{"compound": "tetragonal AuCu₂GaS₄", "space_group": "#121", "system": "(001)-plane biaxial strain: -2%", "method": "PET-OMat-S (machine-learned potential)", "V/N [Å³ per atom]": 19}
{"compound": "trigonal Na₃Cl₂Br", "space_group": "#164", "method": "PET-OMAD-S+D3(BJ) (machine-learned potential)", "V/N [Å³ per atom]": 22}
{"compound": "tetragonal germanium ditelluride (GeTe₂)", "space_group": "#122", "method": "WC", "V/N [Å³ per atom]": 32}
{"compound": "tetragonal ordered CaAl₀.₅Ga₀.₅N", "space_group": "#119", "method": "PBEsol", "V/N [Å³ per atom]": 16}
{"compound": "A15 V₃Au", "space_group": "#223", "system": "uniaxial strain ∥ [110]: +2%", "method": "CHGNet 0.3.0 (machine-learned potential)", "V/N [Å³ per atom]": 15, "expt.": "unstrained V3Au (Pm-3m): volume = 15.57 Å³/atom (diffraction)"}
{"compound": "tetragonal Y₂Pd₃ZnSi₄", "space_group": "#115", "system": "(001)-plane biaxial strain: -2%", "method": "r²SCAN+D3(BJ)", "V/N [Å³ per atom]": 17}
{"compound": "SrCuSn", "space_group": "P63/mmc", "method": "HSE06", "V/N [Å³ per atom]": 28}
{"compound": "LaYAl2O6", "space_group": "Pmma", "system": "Pmma order with 67% unlike pairs", "method": "MACE-MPA-0 (machine-learned potential)", "V/N [Å³ per atom]": 11}